[PBE] rhombohedral In₄GaAl₂P₇ (R3m, No. 160), +3% uniaxial strain along [11-20], other dimensions held: harmonic average of the effective mass of holes over crystal directions = 0.175 m0, elastic strain energy = 7.692 meV/atom, uniaxial stress (tension positive) = 3.386 GPa
[PBE+D3(BJ)] trigonal Bi₃Te₂Se (P3m1, No. 156), -4.5% uniaxial strain along [1-100], other dimensions held: elastic strain energy = 18.86 meV/atom, uniaxial stress (tension positive) = -4.276 GPa
[HSEsol] ordered Sn₀.₅Ge₀.₅S, sheet, on the lattice of SnGeSe2: calculated min. direct gap = 2.441 eV
[MACE-MPA-0 (machine-learned potential)] Ga3P2As (I-4m2): GH = 41.86 GPa, Young's modulus (Voigt–Reuss–Hill average) = 106.5 GPa, c11 = 139.6 GPa, c12 = 36.88 GPa, c13 = 57.64 GPa, c33 = 116.7 GPa
[PBE] trigonal TaWC (P3m1, No. 156): DOS within ~0.2 eV of EF = 0.336 states/eV per atom, avg. Fermi velocity vF = 6.576 10⁵ m/s, free-carrier plasma energy averaged over all directions = 5.628 eV, basal-plane Drude plasma energy ħω_p = 5.412 eV, unscreened plasma frequency along c = 6.038 eV, direction-averaged ρλ = 11.11 10⁻¹⁶ Ω m²
[PET-MAD-S 1.6 (machine-learned potential)] zinc-blende carborundum, +3% uniaxial strain along [110]: mean atomic volume = 10.6 A^3/atom [observed: unstrained SiC (F-43m): volume = 10.35 Å³/atom (diffraction)]
[GFN1-xTB (tight binding)] SnSi5C6 (Cm), -3.6% biaxial strain in the (001) plane, other dimensions held: average electron effective mass = 0.62 m0
[PBE] orthorhombic Pd₅CoSn₂ (Pmm2, No. 25), at 2.5 GPa: total DOS at the Fermi energy = 0.565 states/eV per atom, DOS spin polarization near EF = -33.40 %, max. atomic spin moment ms = 1.699 μB
[PBE+D3(BJ)] trigonal ordered In₀.₅Ga₀.₅Se₀.₅Te₀.₅ (P3̄m1, No. 164), +2% biaxial strain in the (0001) plane: εzz (z normal to the (0001) plane) = -1.256 %
[LDA] cubic Co (cobalt metal) (Fm3̄m, No. 225): net magnetic moment μ = 1.55 μB/atom [observed: saturation moment per atom = 1.753 μB (fcc, 0 K)]
[rev-vdW-DF2] Ge2InSbTe5 (P3m1), +0.8% uniaxial strain along [1-100]: mean atomic volume = 31.3 A^3/atom
[PW91] HfRuMoN3 (I4mm), at 4 GPa: calculated bandgap energy = 0.00 eV